crystal  symmetry  system  functional  remark  result  measured
Cs2Mg2SnTe4  C2/m  -  DFT (LDA)  -  heat of formation -0.8 eV/atom  -
Ga7P3As3Sb  R3m  uniaxial [0001] strain of -1.2%  DFT-r2SCAN  -  a 3.997 Å; lattice constant c 67.67 Å; density ρ 4.935 g/cc; average distance from each atom to its closest neighbor 2.402 Å; smallest first-neighbour distance of gallium 2.333 Å; maximum distance from Ga to its first-shell neighbors 2.614 Å  -
NaBiZr2O6  Imm2  -  SCAN+rVV10  -  heat of formation -2.9 eV/atom  -
CaPdRuGe2  I-4m2  -  r²SCAN+rVV10  -  mean atomic volume 18 Å3/atom  -
CaPdF6  Fm-3m  +3% biaxial strain in the (111) plane, other dimensions held  DFT-PBEsol  without LO-TO splitting  top zone-centre optical mode 582 cm-1  -
Ag2Tl  Cm  -  DFT-r2SCAN  -  calculated energy gap 0.0 eV  -
GaNbO4  I-4m2  -  MACE-MPA-0+D3(BJ) (machine-learned potential)  -  bulk modulus B 171 GPa  -
ZrNbRe2  P4/mmm  under +3.38% shear between [100] and [001]  DFT-HSE06  -  density of electronic states g(E) within roughly 0.2 eV on either side of the Fermi level 0.480 states/eV per atom; mean Fermi velocity ⟨vF⟩ 6.172 10⁵ m/s; strain energy 5.338 meV per atom; shear stress τ 3.172 GPa  -
BaLa2SnO6  R3  uniaxial [0001] strain of -1.5%  DFT-r2SCAN  -  a 6.122 Å; lattice constant c 15.49 Å; density ρ 6.240 g/cc; average distance from each atom to its closest neighbor 2.203 Å; smallest first-neighbour distance of oxygen 2.090 Å; maximum distance from O to its first-shell neighbors 2.534 Å  -
TaZnGaSi  I-4m2  -  PBEsol+SOC  -  density of electronic states g(E) within roughly 0.2 eV on either side of the Fermi level 0.399 states/eV per atom; mean Fermi velocity ⟨vF⟩ 4.426 10⁵ m/s  -
ordered AlP0.8Sb0.2  I-4  -  DFT-r2SCAN  doubtful  conduction-band effective mass 0.32 m_e  -
Sc2Al3Ge  R-3m  -  DFT-HSE06  -  heat of formation -0.5 eV/atom  -
NbCrN  P4/nmm  under +3% shear between [100] and [001]  DFT-r2SCAN  -  frequency of the lowest Γ-point optical mode (negative values denote imaginary frequencies) 141.8 cm-1  -
Mg2SeCl2  P-3m1  -  RS-DDH  -  calculated energy gap 4.8 eV  -
SrHfF6  R-3m  constrained to the SrTiF6 lattice  DFT-r2SCAN  -  static dielectric constant κ 12  -
Ba2RuZnO6  Fm-3m  -  DFT-HSE06  not the ground state  mean atomic volume 13 Å3/atom  -
RbLaPbF6  P3  -  DFT (LDA)  doubtful: it includes the strain energy of another functional's geometry  heat of formation -3.5 eV/atom  -
Cu2CdGeTeSSe2  Cm  -  DFT-PBEsol  -  bulk modulus B 65 GPa  -
Hf2N  Pnnm  -  DFT-HSE06  -  mean atomic volume 15 Å3/atom  -
RbKSe  Pnma  -  r²SCAN+D3(BJ)-ATM  -  conduction-band effective mass 0.29 m_e  -
wurtzite BeO  P63mc  -  MN12-SX  -  calculated direct band gap 9.590 eV  band gap = 10.5 eV (300 K, average over anisotropy)
Mg3Hf3Ir3In2Ga  Imm2  -  PET-OMAD-S (machine-learned potential)  -  vt (polycrystal) 1.863 km s⁻¹; elastic Debye temperature θD 242.7 K  -
Sb2Te3  I41md  constrained to the In2Te3 lattice  DFT (LDA)  without LO-TO splitting  top zone-centre optical mode 145 cm-1  unstrained Sb2Te3 (rhombohedral, R-3m): highest zone-centre phonon = 165 cm⁻¹ (Raman spectroscopy)
C15b HfNi5  -  -  r²SCAN+rVV10  -  heat of formation -0.3 eV/atom  -